Calculated properties

According to GGA-PBEsol, NaBiS2 (I4_1/amd) (+1% biaxial strain parallel to (001)) has a theoretical minimum vertical band gap of 0.929 eV. Measurements on NaBiS2 (alloy, Fm-3m) find a band gap of 1.4 eV (nanostructure, optical absorption). At the r²SCAN level, SiGe5N8 (Pm) (-0.8% biaxial strain in the (001) plane) shows a theoretical minimum vertical band gap of 3.091 eV. At the HSE06@PBE level, KLaZr2O6 (Pmm2) shows a theoretical minimum vertical band gap of 5.522 eV. According to SCAN, ordered ZnS0.5Se0.5 (P3m1) has a theoretical minimum vertical band gap of 1.859 eV. At the GGA-PBE level, γ-MgH2 (-1% biaxial strain parallel to (001)) shows a theoretical minimum vertical band gap of 3.852 eV. At the LDA level, ZrWO5 (Pm) shows a theoretical minimum vertical band gap of 1.030 eV. According to LAK, MgSn3O4 (P4mm) has a theoretical minimum vertical band gap of 2.129 eV. At the LDA level, HfSi3O8 (P-4) shows a theoretical minimum vertical band gap of 4.955 eV. At the GGA-PBE level, Li2TiWO6 (R3) (under 9 GPa) shows a theoretical minimum vertical band gap of 3.655 eV. At the SCAN level, SiO2 (Pna2_1) (-1.5% biaxial strain parallel to (001)) shows a theoretical minimum vertical band gap of 6.223 eV. Experiment gives unstrained SiO2 (P42/mnm) an optical gap of 8.75 eV (single crystal, 290 K, optical absorption threshold). According to revPBE+D3, Si2N2O (Cmc21) (at 10 GPa) has a theoretical minimum vertical band gap of 6.126 eV. According to GGA-PBEsol, α-B2O3 has a theoretical minimum vertical band gap of 6.588 eV. At the LAK level, double perovskite Ba2InNbO6 shows a theoretical minimum vertical band gap of 3.944 eV. According to r²SCAN, ordered PdTe0.5Se0.5S (Pc) has a theoretical minimum vertical band gap of 1.015 eV. According to HSE03, KScTi2O6 (I-42m) (under 12 GPa) has a theoretical minimum vertical band gap of 3.435 eV. At the HSEsol level, ScYO3 (P3m1) shows a theoretical minimum vertical band gap of 5.763 eV. At the r²SCAN level, CeOTe (F-43m) shows a theoretical minimum vertical band gap of 0.920 eV. According to HSE, Pb2ZrSnO6 (Pmm2) has a theoretical minimum vertical band gap of 3.946 eV. According to GGA-PBEsol, ordered Cd0.5Hg0.5S (P3m1) (+1.6% biaxial strain parallel to (10-10)) (remark: doubtful: the gap is so narrow that the bands may be crossed or inverted) has a theoretical minimum vertical band gap of 0.075 eV. According to GGA-PBEsol, YGe2TaO6 (Fm-3m) (lattice fixed to that of TiGe2TaO6) has a theoretical minimum vertical band gap of 1.462 eV. According to rev-vdW-DF2, Cd2AsPTe6 (Cm) (uniaxial [010] strain of +1.5%) (remark: doubtful: the gap is so narrow that the bands may be crossed or inverted) has a theoretical minimum vertical band gap of 0.254 eV. According to HSE, a sheet of WSe2 has a theoretical minimum vertical band gap of 2.200 eV. At the HSE06@PBE level, Ca3SbN (Pm-3m) (+2% uniaxial deformation along [110], cell otherwise fixed) shows a theoretical minimum vertical band gap of 1.316 eV. According to GW (G0W0 from PBE), ordered Sc0.5In0.25Al0.25N (Pmmm) (+1.5% biaxial strain parallel to (001)) has a theoretical minimum vertical band gap of 1.682 eV.